Calculated properties

* bismuth selenochloride in #62: PET-OMat-S+D3(BJ) (machine-learned potential) atomic volume 27 A^3/atom
* Sr5Bi2O2 in P4/mmm: SevenNet-0 (machine-learned potential) atomic volume 30 A^3/atom
* Al4InAs2Sb3 in #8: GGA-PBEsol atomic volume 27 A^3/atom
* VY2AsO8 in #82: GGA-PBEsol atomic volume 12 A^3/atom
* RhPtGe (rhodium platinum germanide) in #216: GGA-PBEsol atomic volume 16 A^3/atom
* YAgTe2 (yttrium silver telluride) in #164: r2SCAN meta-GGA atomic volume 29 A^3/atom
* LaRuGe (lanthanum ruthenium germanide) in #129: HSE06 hybrid DFT atomic volume 22 A^3/atom
* PtSSe in #164: r²SCAN+D3(BJ) atomic volume 20 A^3/atom
* BaSrGeAs2 in P21: GGA-PBEsol atomic volume 29 A^3/atom
* intermetallic Zr6Ru2LiZn3 in #107: r²SCAN+SOC atomic volume 18 A^3/atom
* intermetallic CdGdPd2 in #225: GGA-PBEsol atomic volume 19 A^3/atom
* RhTeBr in P3m1: PET-OMat-S+D3(BJ) (machine-learned potential) atomic volume 24 A^3/atom
* LiOsF6 (lithium osmium fluoride) in #148: r²SCAN+rVV10 (remark: doubtful: it relaxed to a cell whose proportions differ from the given one's by over 8%) atomic volume 12 A^3/atom
* ZrTi2Si2 (zirconium titanium silicide) in #127: PET-OMAD-S (machine-learned potential) atomic volume 16 A^3/atom
* intermetallic Pd4Au3Al in #69: GGA-PBEsol atomic volume 15 A^3/atom
* BaZnSi (barium zinc silicide) in #194: r2SCAN meta-GGA atomic volume 27 A^3/atom [measured: volume = 26.90 Å³/atom (diffraction)]
* Hf2Se3 (hafnium selenide) in #11: PET-OMAD-S (machine-learned potential) atomic volume 22 A^3/atom
* TiVGe (titanium vanadium germanide) in #139: r2SCAN meta-GGA atomic volume 15 A^3/atom
* Ag2Sb2Se5S in #8: GGA-PBEsol atomic volume 26 A^3/atom
* Fe3W in Pm-3m: MACE-MPA-0 (machine-learned potential) atomic volume 12 A^3/atom
* LaIrCoO6 in P312: GGA-PBEsol atomic volume 13 A^3/atom
* Sc5Se4S in #87: r2SCAN meta-GGA atomic volume 20 A^3/atom
* TaNbCoSi2 (tantalum niobium cobalt silicide) in #44: mBEEF atomic volume 14 A^3/atom
* In4GaAs5 (indium gallium arsenide) in #119: r2SCAN meta-GGA atomic volume 27 A^3/atom